Simulation summary

Sc₂TiN₂ in Immm by LDA => heat of formation -1.83 eV per atom
wolframite-type magnesium molybdate by WC (remark: doubtful) => harmonic mean of the directional hole effective masses 2.888 m_0
CsBrF₂ in R3̄m by r2SCAN => εs 6.7
ordered Sr₀.₅Ca₀.₅GeSe₂ in P2/m, +2.4% (001) biaxial strain, out-of-plane dimension fixed by PBEsol (remark: without LO-TO splitting) => highest phonon wavenumber at q = 0 (without LO–TO splitting) 193 cm-1
CaRuPb2O6 in R-3 by PBEsol => mean density of states in a window of roughly ±0.2 eV centred on EF 0.382 states/eV per atom, spin polarization near EF 23.20 %, shear modulus (VRH average) 41.51 GPa, Hill-averaged Young's modulus 110.0 GPa, c11 171.2 GPa, c12 88.66 GPa
lithium nickel oxide (LiNiO₂) in P2₁/c by HSE06 => largest local magnetic moment (spin contribution) 0.875 μ_B
PtAgCu in I4mm by PET-OMAD-S (machine-learned potential) => shear modulus (VRH average) 53.03 GPa, Hill-averaged Young's modulus 143.9 GPa, c11 267.3 GPa, c12 101.4 GPa, c13 149.0 GPa, c33 183.1 GPa
WAgGa2 in P4/mmm by vdW-DF3-opt1 => heat of formation 0.20 eV per atom
AuInSn in F4̄3m by WC => heat of formation -0.16 eV per atom
Ca₂SnPtO₆ in C2/m by r2SCAN => bulk modulus K 158 GPa
ZrZnIn in P6₃/mmc by HSE06 => calculated band-gap energy 0.00 eV
RbAlSi in P6₃/mmc by PBEsol on HSE06 bands+SOC => one-third of the trace of the electron mobility tensor at 300 K 317.5 cm2/V·s, basal-plane electron mobility at 300 K 402.3 cm2/V·s, 300 K electron mobility along the crystallographic c-axis 147.9 cm2/V·s, μp at 300 K (isotropic average) 43.39 cm2/V·s, in-plane (ab) hole mobility at 300 K 64.35 cm2/V·s, hole mobility μh along [001] at 300 K 1.480 cm2/V·s
ZrNiAgAl in P3̄m1 by EAM (force field) => c44 26.58 GPa, νH 0.445, polycrystalline longitudinal sound velocity 3.959 km s⁻¹, transverse acoustic velocity vT in polycrystalline form 1.250 km s⁻¹, Debye temperature ΘD from the average sound velocity 163.0 K
Sr₃VPO₈ in R3m by r²SCAN+D3(BJ)-ATM (remark: doubtful) => electron effective mass 5.86 m_0
CdLuAsS in R3m, at the lattice parameters of CdInAsS by r2SCAN (remark: without LO-TO splitting) => highest phonon wavenumber at q = 0 (without LO–TO splitting) 305 cm-1
KNa3H2O2Cl2 in Pm by PBEsol => heat of formation -1.56 eV per atom
Si₂CGe in P3m1 by r²SCAN+SOC => heat of formation 0.33 eV per atom
Cs₂SCl₄IBr in I4mm by SOGGA => direction-averaged optical dielectric constant 4.287, long-wavelength refractive index n∞ averaged over polarisation directions 2.070
infinite-layer SrCuO₂ in P4/mmm, +1.5% uniaxial strain parallel to [100] by HSE06 (remark: without LO-TO splitting) => highest phonon wavenumber at q = 0 (without LO–TO splitting) 531 cm-1; vs experiment: unstrained SrCuO2 (Cmcm): highest zone-centre phonon = 580 cm⁻¹ (single crystal, polarized far-infrared reflectivity fit)
CoAuNi in I4mm by PBEsol => magnetic moment per atom 0.80 Bohr magnetons per atom
MgMn₂Se₂Te in Imm2 by vdW-DF-C09 (remark: not the ground state) => magnetic moment per atom 1.67 Bohr magnetons per atom
ordered RbBr₀.₂I₀.₈ in I4/mmm by PET-MAD-S 1.6 (machine-learned potential) (remark: without LO-TO splitting) => highest phonon wavenumber at q = 0 (without LO–TO splitting) 99 cm-1
Li₂AgSbS₄ in I4̄2m by HSE06 => calculated band-gap energy 2.57 eV
ordered Sn₀.₃₇₅Ge₀.₂₅Si₀.₃₇₅ in Cm by SG4 => volume per atom 25.6 A^3/atom
B31 nickel monosilicide by r2SCAN => mean density of states in a window of roughly ±0.2 eV centred on EF 0.259 states/eV per atom
MgLa₂SiO₆ in R3̄ by PBEsol => harmonic mean of the directional hole effective masses 1.758 m_0, c13 100.3 GPa, c33 351.5 GPa, c44 88.60 GPa
LaMoN₃ in Cmcm by PBEsol => bulk modulus K 136 GPa
Pd₂CuIn in P4/mmm by HSEsol => mean density of states in a window of roughly ±0.2 eV centred on EF 0.217 states/eV per atom, average band velocity magnitude at EF 7.569 10⁵ m/s
ordered Cd₀.₂Hg₀.₈Se₀.₂Te₀.₈ in R3m, (112̄0) in-plane biaxial strain of +3% by SOGGA11 => E(ε) − E(0) 6.061 meV/atom, ⟨σ∥⟩ (tension positive) 0.548 GPa
Mg₄Te₃O in P4̄3m by PBEsol => shear modulus (VRH average) 13.89 GPa, Hill-averaged Young's modulus 38.04 GPa, c11 62.99 GPa, c12 41.06 GPa, c44 16.28 GPa, νH 0.369
thortveitite-type scandium disilicate by PBEsol => ρ_calc 3.387 g/cm³, average nearest-neighbor distance 1.715 Å, lattice parameter a 6.487 Å, unit-cell edge length b 8.502 Å, lattice parameter c 4.702 Å, β angle of the conventional unit cell 102.6 deg; vs experiment: density = 3.3 g/cm³ (thortveitite), a = 6.503, b = 8.498, c = 4.682 Å (structure refinement, on the paper's own axes)
V3Si2 in P4/mbm by PBEsol => ρ_calc 5.417 g/cm³, average nearest-neighbor distance 2.394 Å, lattice parameter a 6.316 Å, lattice parameter c 3.212 Å, first-shell ⟨d⟩ at the V site 2.466 Å